Measurements on unstrained InTe (tetragonal TlSe-type, I4/mcm) find a band gap of 0.4 eV (77 K, scanning tunnelling spectroscopy). Within DFT-PBEsol, NaCl-type indium monotelluride (biaxially strained by -2.4% in the (111) plane) is found to have a computed band-gap energy of 0.0 eV.